Crystal; Space group; System; Theory; Result; experiment
NaCs2P; No. 194; on the lattice of Rb2NaP; GGA-PBEsol; "shear modulus (Hill average) 11.45 GPa; Young's modulus (Hill average) 29.63 GPa; elastic constant C11 37.44 GPa; elastic constant C12 19.08 GPa; elastic constant C13 16.41 GPa"; -
CoCaF5; No. 12; -3% biaxial strain in the (001) plane; TASK; net magnetic moment 0.00 μB/atom; -
orthorhombic perovskite cadmium titanate; No. 62; -0.8% uniaxial strain along [001]; r²SCAN; calculated smallest direct gap 2.624 eV; unstrained CdTiO3 (Pnma): band gap 2.8 eV (powder, diffuse reflectance)
PdCaO3; No. 186; -; AM05; formation energy -1.32 eV/atom; -
Al5NPAs3; No. 44; -; GGA-PBEsol; hole mass (harmonic mean over directions) 0.280 m_e; -
MoSiC2; No. 115; at 7.5 GPa; SevenNet-0 (machine-learned potential); volume 11.2 Å³/atom; -
Al5Pt2Ir3; No. 123; +1% biaxial strain in the (001) plane; OFR2; calculated band gap 0.00 eV; -
PbCaTe2; No. 123; on the lattice of CaSnTe2; r²SCAN; "hole mass (harmonic mean over directions) 0.128 m_e; shear modulus (Hill average) 26.56 GPa; Young's modulus (Hill average) 67.28 GPa; elastic constant C11 85.24 GPa; elastic constant C12 49.84 GPa; elastic constant C13 12.41 GPa"; -
TaWNb2Si4P4; I4mm; -; PBEsol+DMFT; "largest lasting moment of a d shell in the paramagnet 0.076 μB; largest instantaneous moment of a d shell 1.696 μB; mass enhancement of the quasiparticles 1.017"; -
As2SeTe2; No. 166; -; r²SCAN; hole mass (harmonic mean over directions) 0.257 m_e; -
BiSnAu; No. 166; -; r²SCAN+rVV10; "density 10.32 g/cm³; mean distance to the nearest neighbour 2.815 Å; lattice constant a 4.476 Å; lattice constant c 29.20 Å; shortest distance from Au to another atom 2.748 Å"; -
Au2ZnSiS2Te2; C2; -; r²SCAN; "density 6.785 g/cm³; mean distance to the nearest neighbour 2.326 Å; lattice constant a 13.68 Å; lattice constant b 5.944 Å; β of the conventional cell 110.9 °; mean distance from the Au site to its 4 nearest neighbours 2.825 Å"; -